Calculated properties

Calculations on the (11-20) facet of Cd$_2$CaP$_2$ (P-3m1, no. 164) (6.4 Å slab) with PBE yield a calculated lowest direct bandgap of 0.483 eV. Experimentally, bulk Cd2CaP2 (P-3m1) has a band gap of 1.58 eV (powder, photoluminescence).